formula & space group & case & measured & theory & remark & result \\
\hline
HfZrTi2O8 & Pm & - & - & MACE-MPA-0 (machine-learned potential) & - & heat of formation -3.3 eV per atom \\
ordered Ge0.875Si0.125 & Pmm2 & (100) in-plane biaxial strain of +3%, no out-of-plane cell relaxation & - & DFT (LDA) & - & strain energy 21.81 meV/atom; mean biaxial stress (tension positive) 4.936 GPa \\
Pb2ZrSnO6 & P4mm & under uniaxial strain of -3.6% in the [001] direction & - & DFT-PBE & - & calculated band-gap energy 2.4 eV \\
Fe2CoNi & R-3m & - & - & DFT-PBEsol & - & heat of formation 0.1 eV per atom \\
K4CuAgP2 & C2/m & (100) biaxial strain, ε = +0.5% & - & DFT-PBEsol & - & a 7.464 Å; lattice parameter b 9.806 Å; lattice parameter c 5.794 Å; volumetric mass density 3.053 g/cm^3; mean nearest-neighbour (NN) spacing 2.802 Å; shortest K–X distance (X in the first shell) 3.323 Å \\
perovskite RbMnF3 & - & (001) biaxial strain, ε = +2.4% & - & PBEsol+U & - & total magnetic moment per atom 0.0 μB per atom \\
PtAgCu2 & R-3m & - & - & PET-OMat-S (machine-learned potential) & without LO-TO splitting & highest phonon wavenumber at q = 0 (without LO–TO splitting) 218 cm⁻¹ \\
Ir2NiCuAl4 & Cmmm & uniaxial strain ∥ [010]: +2.4%, transverse dimensions constant & - & DFT-PBEsol & - & density of states within about 0.2 eV of the Fermi energy 0.334 states/eV per atom; strain energy 5.195 meV/atom; σ (uniaxial, tension positive) 5.168 GPa \\
LiBrF6 & R-3 & - & - & SevenNet-l3i5 (machine-learned potential) & doubtful: it relaxed to a cell whose proportions differ from the given one's by over 8% & cell volume per atom 18 Å3/atom \\
Ge6O & P-31c & - & - & SevenNet-0 (machine-learned potential) & - & heat of formation 0.1 eV per atom \\
half-Heusler LiZnP & - & under uniaxial strain of +2.25% in the [110] direction & - & SCAN & - & direction-averaged hole mass m_h (harmonic mean) 0.244 m_e; strain energy 3.187 meV/atom; σ (uniaxial, tension positive) 2.924 GPa \\
TlPbI3 & Cmcm & +3% [001]/[100] shear strain & unstrained TlPbI3 (Cmcm): band gap = 2.25 eV (single crystal) & HSEsol & - & calculated E_g (direct) 2.807 eV \\
TiNi & P4/nmm & at a pressure of 7.5 GPa & - & DFT-PBEsol & - & density of states within about 0.2 eV of the Fermi energy 1.107 states/eV per atom; Fermi-surface average of v_F 2.395 10⁵ m/s \\
Al4ISe2S & Cm & - & - & DFT-PBE & - & volumetric mass density 2.817 g/cm^3; mean nearest-neighbour (NN) spacing 2.488 Å; a 11.75 Å; lattice parameter b 5.930 Å; lattice parameter c 8.934 Å; β (conventional cell) 126.5 ° \\
E-phase TiNiSi & - & at a pressure of 6 GPa & - & DFT-PBE & - & maximum first-shell Ti–neighbour separation r_max 2.868 Å; relative change in volume ΔV/V_0 -3.170 % \\
ordered Hf0.5Ti0.5Si2 & Amm2 & (001) in-plane biaxial strain of +3%, no out-of-plane cell relaxation & - & DFT-PBE & - & mean nearest-neighbour (NN) spacing 2.601 Å; shortest Si–X distance (X in the first shell) 2.451 Å; maximum first-shell Si–neighbour separation r_max 2.851 Å \\
Ge2SeTe & Cm & Cm order with 56% unlike pairs & - & HSE06@PBE & - & calculated band-gap energy 0.6 eV \\
RuCo & Cm & under uniaxial strain of -3% in the [001] direction & - & DFT-PBEsol & - & maximum first-shell Co–neighbour separation r_max 2.580 Å; mean ε_trans 0.758 % \\
BiTaSe4 & Cm & - & - & PET-OMat-S (machine-learned potential) & without LO-TO splitting & highest phonon wavenumber at q = 0 (without LO–TO splitting) 221 cm⁻¹ \\
Ti3VO8 & C2/m & - & - & SevenNet-l3i5 (machine-learned potential) & - & frequency of the lowest Γ-point optical mode (negative values denote imaginary frequencies) -98.38 cm⁻¹ \\
ZrTi2NiSi4 & Pm & - & - & PET-OMat-S (machine-learned potential) & - & G_VRH 48.51 GPa; VRH Young's modulus 127.8 GPa \\
PbSbAsO6 & P312 & +2.4% biaxial strain in the (0001) plane, other dimensions held & - & DFT (LDA) & - & strain energy 17.29 meV/atom; mean biaxial stress (tension positive) 8.607 GPa \\
AlCu & P21/m & -2% biaxial strain in the (010) plane & unstrained AlCu (C2/m): volume = 14.03 Å³/atom (diffraction) & DFT-PBEsol & - & cell volume per atom 13 Å3/atom \\
ordered Cd0.2Zn0.8Se & I-4m2 & (001) biaxial strain, ε = +1.2% & - & PET-MAD-S 1.6 (machine-learned potential) & - & cell volume per atom 24 Å3/atom \\
ScAlN2 & P3m1 & at 5 GPa & - & DFT-PBEsol & - & relative change in volume ΔV/V_0 -3.115 % \\
ordered Sn0.5Si0.5O2 & C222_1 & - & - & DFT-PBE & - & Θ_D (elastic) 284.7 K \\
Ni3Si & Pm-3m & - & - & WC & - & Fermi-surface average of v_F 1.683 10⁵ m/s \\
Bi2Te2Se & - & two-dimensional structure, in-plane strain: -0.8%, biaxial & - & DFT (LDA) & - & average electron effective mass 0.09 m_e \\
VNbO4 & Cmmm & - & - & PBEsol+U & doubtful: the cell isn't fully relaxed & cell volume per atom 11 Å3/atom \\
W3Se4 & - & two-dimensional structure & - & DFT-PBEsol & - & mean nearest-neighbour (NN) spacing 2.537 Å; out-of-plane distance between the outermost atoms 11.58 Å; a 3.087 Å; mean radius of the first coordination shell around the tungsten site 2.813 Å \\
ordered InP0.5Sb0.5 & C222 & - & - & DFT-r2SCAN & - & calculated band-gap energy 0.0 eV \\
GeSSe & - & sheet, +3% biaxial strain in its plane & - & SCAN & - & frequency of the lowest Γ-point optical mode (negative values denote imaginary frequencies) 131.6 cm⁻¹ \\